First-principles data

r2SCAN+D3 run on K4HgP2 (R-3m, No. 166) finished: computed band gap = 1.36 eV
HSE06 hybrid DFT run on NaBi(CO3)2 (R32, No. 155) finished: computed band gap = 5.10 eV
r2SCAN+U run on MnF3 (R-3, No. 148) finished: computed band gap = 0.56 eV
r2SCAN+rVV10 run on Fr2CuVS4 (Fddd, No. 70) finished: computed band gap = 1.37 eV
r2SCAN+U run on Fe2O3 (P-1, No. 2) finished: computed band gap = 1.78 eV; vs expt.: Fe2O3 (hematite (corundum type), R-3c): band gap = 2.0 eV (literature experiment)
r2SCAN meta-GGA run on Sr3Fe2O7 (Cmcm) finished: computed band gap = 0.00 eV
DFT (PBE) run on Si2O3I2 (Cm, No. 8) finished: computed band gap = 3.92 eV
HSE06 hybrid DFT run on Na2AuBi (Cmcm, No. 63) finished: computed band gap = 0.66 eV